First-principles data

[DFT (PBEsol)] Pb2MoO4 in I4/mmm, no. 139: volume per atom = 14 A^3/atom
[hybrid DFT (HSE06)] Mn5Ru in Amm2, no. 38 (remark: doubtful: it relaxed to a cell whose proportions differ from the given one's by over 8%): volume per atom = 11 A^3/atom
[DFT (r2SCAN)] ZnSc2SnO6 in R3: volume per atom = 12 A^3/atom
[AM05+U] RbKZnTe in F-43m, no. 216: volume per atom = 37 A^3/atom
[SOGGA] Hf6NiGa2 in P-62m, no. 189, -1% uniaxial strain along [0001]: volume per atom = 18 A^3/atom
[DFT (PBEsol)] Hg3Sn3Se4Te2 in C2/m, no. 12: volume per atom = 26 A^3/atom
[r²SCAN+D3(BJ)] C6FI2N3O6 in C2, no. 5, at 2 GPa: volume per atom = 14 A^3/atom
[rVV10] Sn3Si3C4Ge2 in P3m1, no. 156, at 3 GPa: volume per atom = 17 A^3/atom
[DFT-LDA] SrLiSeF in P4/nmm, no. 129: volume per atom = 18 A^3/atom
[SevenNet-0 (machine-learned potential)] CdAl4Sb4Se in R3m, no. 160: volume per atom = 30 A^3/atom
[DFT (r2SCAN)] Ti4PdPtNi2Si4 in Pm, no. 6: volume per atom = 15 A^3/atom
[HISS+SOC] bcc niobium, -1.6% biaxial strain in the (110) plane: volume per atom = 18 A^3/atom [expt.: unstrained Nb (Im-3m): volume 18.56 Å³/atom (diffraction)]
[DFT (PBEsol)] Hf2NbCo9 in R-3m, no. 166: volume per atom = 12 A^3/atom
[r²SCAN+rVV10] Ti3NbMn4 in Fmmm, no. 69: volume per atom = 13 A^3/atom
[SevenNet-0 (machine-learned potential)] Pb2ZnGe2O7 in P-421m, no. 113, at 3 GPa: volume per atom = 15 A^3/atom
[Stillinger-Weber (force field)] Zn4TeSSe2 in Cm, no. 8, +1.2% uniaxial strain along [010]: volume per atom = 24 A^3/atom
[MACE-MPA-0 (machine-learned potential)] Ta3TiW2C3 in P3m1, no. 156: volume per atom = 13 A^3/atom
[TM] MoW2Al6 in C222, no. 21, at 6 GPa: volume per atom = 15 A^3/atom
[SevenNet-0 (machine-learned potential)] InPbTe2 in P4/mmm, no. 123: volume per atom = 33 A^3/atom
[rev-vdW-DF2] CaLiBi in P63/mmc, no. 194: volume per atom = 26 A^3/atom
[r²SCAN+D3(BJ)] C6H7BrO3 in P1, no. 1: volume per atom = 10 A^3/atom
[DFT-LDA] carbon tetrabromide in I-42m, no. 121, at 2 GPa: volume per atom = 23 A^3/atom [expt.: CBr4 (C2/c) at ambient pressure: volume 31.88 Å³/atom (diffraction)]
[r²SCAN+rVV10] C2H6Se2 in P212121, no. 19: volume per atom = 12 A^3/atom
[rSCAN] AgNiIn2 in P3m1: volume per atom = 19 A^3/atom